First-principles data

We ran DFT (PBEsol) on ScInGaBN4 (No. 10) and found that its mean electron mass is 0.32 electron masses.

We ran GFN1-xTB (tight binding) on BiSe (P63/mmc) and found that its volume is 24.4 Å³ per atom. Experimentally, BiSe (Fm-3m) has a volume of 26.87 Å³/atom (diffraction).

We ran PET-OMAD-S (machine-learned potential) on CuIn (No. 221) and found that its energy of formation is 0.14 eV per atom.

We ran PW91 on VTiCN (P4/mmm) (remark: doubtful: it includes the strain energy of another functional's geometry) and found that its energy of formation is -0.98 eV per atom.